At the PBEsol+SOC level, cubic TiMnFePt(110) (F-43m) (4.2 Å film) (remark: doubtful) shows a net magnetic moment of 0.70 μB/atom.
According to r²SCAN, hexagonal FrCdCl3 (P63/mmc) has a calculated widest gap near the Fermi level of 4.319 eV and a calculated gap between filled and empty levels of 4.319 eV.
According to HSE, cubic NbO (Pm-3m) has a density of states within about 0.4 eV of the Fermi level of 0.262 states/eV per atom.
At the HSE level, the (100) surface of EuZn2Sn2 (P4/nmm) (9.1 Å film) shows a density of states within about 0.2 eV of the Fermi level of 0.219 states/eV per atom, a spin polarisation near the Fermi level of -4.33 % and a largest spin moment on one atom of 7.004 μB.
At the r²SCAN level, monoclinic Li3Cu2O4 (C2/m) shows a volume of 9.6 Å³/atom. Measurements on it find a volume of 9.74 Å³/atom (diffraction).
According to SevenNet-0 (machine-learned potential), tetragonal ordered SrMg0.5Zn0.5Bi2(100) (I-4m2) (11.4 Å film) has a surface energy of 0.36 J/m2.
At the GGA-PBEsol level, Cd substituting for Ga (next to 3 As and 1 Te) in Ga5As3Te3 (Pmm2) (1 in 15) shows a density of states within about 0.4 eV of the Fermi level of 0.125 states/eV per atom.
According to HSE, tetragonal CoCu3Al4(110) (P4/mmm) (6.2 Å film) (remark: doubtful) has a work function of 4.62 eV.
According to GGA-PBEsol, tetragonal YCoAl5 (P4/mmm) has a formation energy of -0.48 eV/atom.
At the r²SCAN level, I substituting for S (site 2 of 2) in BaLaMn2S5 (P4/mmm) (1 in 20) (remark: not the ground state) shows a lattice constant a of 4.802 Å, a lattice constant c of 9.397 Å, a mean distance from the doped site to its 2 nearest neighbours of 2.743 Å and a change in volume per atom of 3.939 %.
At the DD-r²SCANH level, a neutral missing N atom (next to 3 Si) in tetragonal ordered Ge0.5Si2.5N4 (I-4) (28-atom cell) shows a calculated gap between filled and empty levels of 2.033 eV, a net spin moment of the cell of 1 μB and a largest spin moment on one atom of 0.229 μB.
According to PET-MAD-S 1.6 (machine-learned potential), orthorhombic Zr2NbTi3Ge2Si (Amm2) has a volume of 17.4 Å³/atom.
At the rev-vdW-DF2 level, Ge16Ru4AsP15 (P1) shows a calculated widest gap near the Fermi level of 1.001 eV and a calculated gap between filled and empty levels of 1.001 eV.
At the r²SCAN level, tetragonal Mn2Fe2Ni3 (I4mm) shows a density of states within about 0.4 eV of the Fermi level of 0.953 states/eV per atom, a spin polarisation near the Fermi level of -3.97 % and a largest spin moment on one atom of 2.856 μB.
At the HISS level, tetragonal ordered Sr0.75Ca0.25S(110) (P4/mmm) (8.8 Å film) shows an ionization energy of 5.52 eV.
At the vdW-DF3-opt2 level, AlB2-type MoB2 shows a density of states within about 0.4 eV of the Fermi level of 0.493 states/eV per atom.